crystal, symmetry, case, method, remark, result, experimental value
Au3Cu2, C2/m, "(001) surface, 8.9 Å film", BEEF-vdW, "doubtful: the k-mesh, or the interpolation on it, may be too coarse", electronic density of states near the Fermi level (within about 0.2 eV) 0.262 states/eV per atom, -
Cu3Ge4La2Mn, C222, "germanium-site silicon (SiGe) (site 1 of 3), substituted fraction x = 1/12", hybrid DFT (HSE06), doubtful: it includes the strain energy of another functional's geometry, ΔE_sub 0.10 eV, -
Al3As7Ga4, R3, "neutral aluminum on the gallium site (AlGa) (site 2 of 2), 42-site supercell, all Δμ = 0 relative to the elemental phases", r2SCAN+SOC, doubtful: it includes the strain energy of another functional's geometry, ΔEf -0.35 eV, -
La2PdAl6, -, "(10-10) film, about 10 Å thick (on the ordered crystal's own axes), with In for the outermost Al", hybrid DFT (HSE06), -, calculated bandgap energy 0.00 eV, -
LiPSr, P63/mmc, "neutral vacancy on the phosphorus sublattice (VP), 24-site supercell, all Δμ = 0 relative to the elemental phases", DFT (r2SCAN), -, ΔEf 4.82 eV, -
Al2BiP, I-42d, "phosphorus-site silicon (SiP), substituted fraction x = 1/8", PET-MAD-S 1.6 (machine-learned potential), -, ΔE_sub 1.68 eV, -
Sc3BiTe2, Immm, "(001) surface, 18.6 Å film", optB86b-vdW, -, calculated bandgap energy 0.00 eV, -
BRh6Sc2, Fm-3m, "(111) surface plane, d_slab = 18.3 Å", hybrid DFT (HSE06), doubtful: it includes the strain energy of another functional's geometry, specific surface energy 2.26 J/m2, -
AgPt4, R-3m, -, DFT (r2SCAN), -, formation energy from the elements -0.01 eV per atom, -
LiRbTe, P4/nmm, "rubidium-site barium (BaRb), substituted fraction x = 1/16", hybrid DFT (HSE06), doubtful, net μ_spin per cell 1 μ_B, -
LaO4V, P21/c, "vanadium-site hafnium (Hf_{V}), substituted fraction x = 1/4", r2SCAN+rVV10, -, ΔE_sub 1.20 eV, -
CaSSeY, R3m, "(11-20) surface plane, d_slab = 4.0 Å", DFT (r2SCAN), -, specific surface energy 0.96 J/m2, -
GeHfTa, P4/nmm, "(100) surface plane, d_slab = 9.5 Å", rev-vdW-DF2, -, workfunction 4.37 eV, -
AlCdCl4, P-1, "2D sheet, 1-layer-thick film", DFT (LDA), -, ionisation energy 6.62 eV, -
Si5Sn, Cmc21, "neutral silicon on the tin site (SiSn), simulation box of 36 atoms", DFT (r2SCAN), -, electronic density of states near the Fermi level (within about 0.4 eV) 0.042 states/eV per atom, -
Ag6Al, I4/mmm, -, DFT (r2SCAN), -, volume per atom 17.0 Å^3/atom, -
Al2KNbO6, C2/c, -, hybrid DFT (HSE06), -, calculated largest energy gap near the Fermi level 5.736 eV; calculated HOMO-LUMO gap 5.736 eV, -
ordered Mg0.5Zn0.5S0.5Se0.5, Cm, -, PET-OMAD-S (machine-learned potential), -, formation energy from the elements -1.02 eV per atom, -
CrN6Ti5, C2/m, "(010) surface plane, d_slab = 4.4 Å", DFT (PBEsol), not the ground state, specific surface energy 3.06 J/m2, -
ordered Ag7Sn0.5Ge0.5, Amm2, "neutral oxygen interstitial defect (O_{i}), simulation box of 32 atoms", DFT (PBEsol), -, electronic density of states near the Fermi level (within about 0.4 eV) 0.294 states/eV per atom, -
chalcopyrite CuInS2, I-42d, "indium-site vanadium, substituted fraction x = 1/8", r2SCAN0, -, calculated largest energy gap near the Fermi level 2.604 eV; calculated HOMO-LUMO gap 2.604 eV; net μ_spin per cell 2 μ_B; largest on-site spin moment 1.858 μ_B, "undoped CuInS2 (chalcopyrite, I-42d): band gap 1.55 eV (single crystal, 4.2 K, photoluminescence)"
GaPtV6, Pm-3, "gallium-site aluminum (Al_{Ga}), substituted fraction x = 1/4", DFT (r2SCAN), -, "lattice parameter along the a axis 4.771 Å; ⟨dNN⟩ (dopant site, 12-fold coordination) 2.666 Å; per-atom volume change ΔV/V0 0.135 %", -
melilite-type Ba2FeGe2O7, -, "germanium-site gallium (GaGe), substituted fraction x = 1/8", hybrid DFT (HSE06), -, calculated largest energy gap near the Fermi level 1.665 eV; calculated HOMO-LUMO gap 0.125 eV; net μ_spin per cell 17 μ_B; largest on-site spin moment 3.759 μ_B, -
In3Ir2, P-3m1, "(0001) surface plane, d_slab = 5.5 Å", DFT (r2SCAN), -, workfunction 4.64 eV, -
2H-CuO2Sc, -, "scandium-site iridium (IrSc), substituted fraction x = 1/8", DFT (PBEsol), -, ΔE_sub 8.12 eV, -
Hg2Mg2SSe5Zn2, Cm, -, DFT (LDA), doubtful: it includes the strain energy of another functional's geometry, formation energy from the elements -0.68 eV per atom, -
Nb4SiZn, P4/mcc, "neutral zinc on the silicon site (ZnSi), simulation box of 24 atoms", DFT (r2SCAN), -, average outward movement of the atoms coordinating the defect site 0.017 Å; greatest distance moved by any host atom 0.026 Å, -
CaPd2Sb, Pnma, "calcium-site barium (BaCa), substituted fraction x = 1/8", hybrid DFT (HSE06), -, ΔE_sub 0.22 eV, -
Ag8In3, C2/m, "(100) surface, 13.5 Å film", DFT (r2SCAN), -, electronic density of states near the Fermi level (within about 0.2 eV) 0.321 states/eV per atom, -
Ba2In6Sn, P-3m1, "(11-20) surface, 13.5 Å film", DFT (r2SCAN), -, average nearest-neighbor distance ⟨dNN⟩ 3.131 Å; separation of the film's two opposite outermost atomic planes 13.08 Å; smallest interatomic separation 2.953 Å, -
Mo2Ta3W3, Amm2, "neutral vacancy on the tantalum sublattice (VTa) (next to 2 Mo, 2 Ta and 4 W), 32-site supercell, all Δμ = 0 relative to the elemental phases", hybrid DFT (HSE06), doubtful: it includes the strain energy of another functional's geometry, ΔEf 4.75 eV, -
Sr2ZrTaO6, P-1, "V substituting for Ta, 1 in 4", DFT (LDA), -, electronic density of states near the Fermi level (within about 0.4 eV) 0.179 states/eV per atom; spin polarisation in the vicinity of the Fermi level 18.27 %; net μ_spin per cell 2.611 μ_B; largest on-site spin moment 2.078 μ_B, -